DFT results

UPtAl (P$\bar{6}$2m, No. 189) / DFT-HSE06 / mean density of states in a window of roughly ±0.4 eV centred on E$_F$ 0.420 states/eV per atom / spin polarisation near the Fermi level 5.77 % / largest atomic spin magnetic moment 2.075 Bohr magnetons; vs experiment: ordered moment 1.16 μB (for U, 2 K, polarized neutron diffraction)